stannite CdCu2GeTe4 | r²SCAN | computed minimum direct band gap: 0.155 eV
HfS6Se2Sn3 (#156) | HSE06+D3 | computed bandgap energy: 1.2 eV
Cd2MgTe4Zn (#25) | PBEsol | lowest Γ-point phonon frequency excluding acoustic modes (imaginary reported as negative): 35.72 cm⁻¹
Mo3W5 (#123) | HSE06 | E_f: 0.0 eV per atom
C10H10Fe (P21/c) | HSEsol | computed minimum direct band gap: 4.822 eV
N3PSi2 (#4) | r²SCAN | average nearest-neighbor distance at the 3-coordinate Si site: 1.795 Å
Al4AsN2Sb (#156), P = 15 GPa | r²SCAN | density of states within about 0.2 eV of the Fermi energy: 0.234 states/eV per atom
As2HfSb2Zr3 (#156) | SevenNet-0 (machine-learned potential) | E_f: -0.9 eV per atom
Co2ErZr (#123) | PBEsol | lattice parameter a: 3.179 Å | lattice parameter c: 6.503 Å | density ρ: 9.510 g/cm3 | average nearest-neighbour interatomic distance: 2.725 Å
HfP4Zr3 (#164), shear strain of +2.25% between the [11-20] and [1-100] directions | PBEsol | density of states within about 0.4 eV of the Fermi energy: 0.289 states/eV per atom | ΔE vs. the undeformed cell: 1.777 meV per atom | shear stress τ: 1.407 GPa
AlCu6Ti5 (#71), biaxially strained by +1.6% in the (010) plane | PBEsol | density of states within about 0.4 eV of the Fermi energy: 0.944 states/eV per atom | electron spin polarization in an energy window around E_F: 7.86 % | maximum site-projected spin moment: 0.744 μ_B | ΔE vs. the undeformed cell: 2.318 meV per atom | average of the two in-plane principal stresses (tension taken as positive): 1.579 GPa
TaPdCuIn (F-43m) | LDA (VWN) | computed bandgap energy: 0.0 eV
Al4As4InSb (#160) | HSE06 | V/N: 25 Å³/atom
AlCuTi4 (#123) | MACE-MPA-0 (machine-learned potential) | G_VRH: 46.70 GPa | Hill-averaged Young's modulus: 124.8 GPa | single-crystal elastic constant C11: 189.8 GPa | single-crystal elastic constant C12: 70.05 GPa | single-crystal elastic constant C13: 116.4 GPa | single-crystal elastic constant C33: 156.4 GPa
ZnY2Pd3 (P4/mmm), +2% biaxial strain in the (001) plane | r²SCAN | V/N: 19 Å³/atom
Tl2Te5 (C2/m) | OFR2 (remark: doubtful: it includes the strain energy of another functional's geometry) | E_f: -0.1 eV per atom
Au2Cr (#139), uniaxial strain ∥ [001]: -1.2% | PBEsol | density of states within about 0.4 eV of the Fermi energy: 0.689 states/eV per atom | maximum site-projected spin moment: 3.336 μ_B | magnetocrystalline anisotropy energy E_MCA (positive favors an easy axis): 0.092 meV per atom | E_MCA/V (easy axis positive): 0.912 MJ/m³ | orbital magnetic moment μ_L of the most magnetic species: -0.043 μ_B | ΔE vs. the undeformed cell: 1.265 meV per atom
Pd4RuSc5 (#123) | PBEsol | single-crystal elastic constant C33: 188.6 GPa | single-crystal elastic constant C44: 51.53 GPa | ν_VRH: 0.330 | longitudinal wave velocity of the polycrystalline aggregate: 5.201 km/s | aggregate shear-wave velocity V_S: 2.622 km/s | Debye temperature from elastic constants: 339.9 K
Al3GaLa2Ni4 (#115), constrained to the La2Pt4GaAl3 lattice | AM05 | density of states within about 0.2 eV of the Fermi energy: 0.959 states/eV per atom
OZr3 (#182), biaxially strained by -0.5% in the (0001) plane | PBEsol | V/N: 17 Å³/atom; vs experiment: unstrained OZr3 (R-3c): volume = 17.83 Å³/atom (diffraction)
NbO6Sr2Zr (#225) | MACE-MPA-0 (machine-learned potential) | E_f: -3.1 eV per atom
CrGa (#221) | MACE-MPA-0 (machine-learned potential) | V/N: 15 Å³/atom; vs experiment: CrGa (R-3m): volume = 13.78 Å³/atom (diffraction)
Al3BGaSb5 (#160) | PET-MAD-S 1.6 (machine-learned potential) | E_f: 0.0 eV per atom
Cu5Si (C2/m) | PET-MAD-S 1.6 (machine-learned potential) | E_f: 0.0 eV per atom